Simulation summary

VSi2 (Fddd)
functional: DFT-HSE06
V/N: 12 Å³ per atom
experiment: VSi2 (P6422): volume 12.82 Å³/atom (diffraction)

Mg2SSe (I-42d)
functional: DFT-r2SCAN
wavenumber of the lowest-lying optical phonon at the Brillouin zone centre (negative if imaginary): 97.46 cm^-1
average lattice thermal conductivity at 300 K: 14.41 W m-1 K-1
lattice contribution to the thermal conductivity normal to the c axis at 300 K: 14.48 W m-1 K-1
phonon thermal conductivity along the c-axis at 300 K: 14.26 W m-1 K-1
κl,avg (300 K, no isotope scattering): 15.15 W m-1 K-1

ZrHfSe2Te2 (Cm), (100) plane strained biaxially by -3%
functional: optPBE-vdW
D(E) averaged from about 0.2 eV below to about 0.2 eV above EF: 0.257 states/eV per atom
elastic strain energy: 16.98 meV per atom
average in-plane stress (tensile positive): -3.104 GPa

Ga3InN4 (R3m)
functional: SevenNet-0 (machine-learned potential)
V/N: 13 Å³ per atom

SrAu5 (F-43m)
functional: r²SCAN+rVV10
calculated bandgap: 0.0 eV

Ru2LaGeP (I4mm), (001) plane strained biaxially by -1%
functional: DFT-HSE06
V/N: 17 Å³ per atom

AgCd2InSe4 (I-42m)
functional: PET-MAD-S 1.6 (machine-learned potential)
elastic modulus C44: 17.33 GPa
Poisson's ratio from the Hill-averaged bulk and shear moduli: 0.377
longitudinal wave velocity of the polycrystalline aggregate: 3.395 km s⁻¹
transverse elastic wave velocity in the polycrystal: 1.510 km s⁻¹
elastic Debye temperature θD: 166.2 K

Al2Se5 (I4/m), -0.5% biaxial strain in the (001) plane
functional: DFT-r2SCAN
V/N: 25 Å³ per atom

Mn3Al (Fm-3m)
functional: DFT-HSE06
remark: not the ground state; doubtful
total magnetic moment per atom: 1.6 μ_B/atom

NaKTeCl6 (P312)
functional: rMS-RPBEl
V/N: 36 Å³ per atom

Cu3Ir4Si2 (P-3m1)
functional: DFT-PBEsol
D(E) averaged from about 0.2 eV below to about 0.2 eV above EF: 0.508 states/eV per atom
Hill shear modulus: 100.0 GPa
VRH Young's modulus: 266.7 GPa
elastic modulus C11: 419.1 GPa
elastic modulus C12: 221.9 GPa
elastic modulus C13: 182.2 GPa

Ca4BiTe2Br (I4/mmm), at 1 GPa
functional: DFT (LDA)
calculated direct band gap: 0.667 eV

InGaAl4P6 (P3m1), -1% biaxial strain in the (0001) plane
functional: DFT-r2SCAN
elastic strain energy: 2.573 meV per atom
average in-plane stress (tensile positive): -1.960 GPa

Ga2Mg6Sr (P4/mmm)
functional: TM
remark: doubtful: the cell isn't fully relaxed
D(E) averaged from about 0.4 eV below to about 0.4 eV above EF: 0.383 states/eV per atom

CoAg2SiO4 (I-42m)
functional: DFT-PBEsol
wavenumber of the lowest-lying optical phonon at the Brillouin zone centre (negative if imaginary): 23.42 cm^-1

GaPtLa2 (P4/mmm)
functional: PET-OMat-S (machine-learned potential)
wavenumber of the lowest-lying optical phonon at the Brillouin zone centre (negative if imaginary): 57.85 cm^-1

Hg3Cd2SSeTe3 (Cm)
functional: Stillinger-Weber (force field)
bulk elastic modulus: 48 GPa

Mg4AuGa (I422)
functional: vdW-DF3-opt1
V/N: 20 Å³ per atom

Sn2PbMgTe4 (P2/m)
functional: DFT-PBEsol
unit-cell edge length a: 7.623 angstrom
length of lattice vector b: 4.428 angstrom
c lattice constant: 7.678 angstrom
density: 6.653 g/cm3
average nearest-neighbor distance ⟨dNN⟩: 3.080 angstrom
lattice parameter β (conventional cell): 109.4 deg

SnZnRhRu (F-43m)
functional: SOGGA11
remark: without LO-TO splitting
highest optical phonon frequency at Γ: 193 cm^-1

Pd4Nb (I4/m)
functional: DFT-PBEsol
D(E) averaged from about 0.2 eV below to about 0.2 eV above EF: 0.782 states/eV per atom

HfSiC2 (Pmc21), (001) plane strained biaxially by -2.4%
functional: BLYP
calculated bandgap: 0.5 eV

AlMo2Ti3 (P4/mmm)
functional: BEEF-vdW
V/N: 16 Å³ per atom

TiPS (P4/nmm)
functional: DFT-HSE06
remark: doubtful: it includes the strain energy of another functional's geometry
formation energy: -1.1 eV per atom